With LDA, we obtain for PtCu3As2 (space group P-4m2) a lattice constant a of 3.822 Å, a lattice constant c of 5.841 Å, a density of 10.43 g/cm³ and a mean distance to the nearest neighbour of 2.434 Å.

With PBE+U, we obtain for Ca2MnVO6 (space group I4/mmm) a lattice constant a of 5.510 Å and a lattice constant c of 7.541 Å.

With PBEsol, we obtain for CoAu2Cu (space group C2/m) (+1% biaxial strain in the (100) plane) a lattice constant a of 8.579 Å, a lattice constant b of 2.769 Å, a lattice constant c of 4.947 Å, a density of 14.83 g/cm³, a mean distance to the nearest neighbour of 2.653 Å and a shortest distance from Cu to its first shell of neighbours of 2.652 Å.

Calculations on YGa2AlN4 (space group Pm) (-1.6% equibiaxial strain in (001)) with PBEsol yield a lattice constant a of 5.116 Å, a lattice constant b of 3.253 Å, a lattice constant c of 5.938 Å, a density of 5.233 g/cm³, a mean distance to the nearest neighbour of 1.932 Å and a shortest distance from Y to its first shell of neighbours of 2.131 Å.

In experiments on Sb2Se3 (Pnma), a = 11.77, b = 3.962, c = 11.62 Å (diffraction, on the paper's own axes). In experiments on unstrained Sb2Se3 (Pnma), the density is 5.81 g/cm³ (300 K). Calculations on Sb2Se3 (diantimony triselenide) (space group Pnma) ([010] axis strained uniaxially by +1.5%) with PBE+D3(BJ) yield a lattice constant a of 11.62 Å, a lattice constant b of 4.047 Å, a lattice constant c of 11.26 Å, a density of 6.023 g/cm³, a mean distance to the nearest neighbour of 2.694 Å and a shortest distance from Sb to its first shell of neighbours of 2.639 Å.

With PBE, we obtain for a sheet of Bi2Se2Te a lattice constant a of 4.265 Å, a mean distance to the nearest neighbour of 2.965 Å, a height between the outermost atoms of 7.308 Å, a shortest distance from Te to its first shell of neighbours of 3.262 Å and a longest distance from Te to its first shell of neighbours of 3.262 Å.

With PBE+D3(BJ), we obtain for Pt3Se4Te2 (space group P-3m1) (-0.75% biaxial strain in the (0001) plane) a lattice constant a of 3.846 Å, a lattice constant c of 14.84 Å, a density of 10.10 g/cm³, a mean distance to the nearest neighbour of 2.575 Å, a shortest distance from Pt to its first shell of neighbours of 2.543 Å and a longest distance from Pt to its first shell of neighbours of 2.633 Å.

With PBE+D3(BJ), we obtain for TaMoSe4 (space group P-6m2) a lattice constant a of 3.354 Å, a lattice constant c of 12.66 Å, a density of 7.986 g/cm³, a mean distance to the nearest neighbour of 2.562 Å, a shortest distance from Ta to its first shell of neighbours of 2.581 Å and a longest distance from Ta to its first shell of neighbours of 2.581 Å.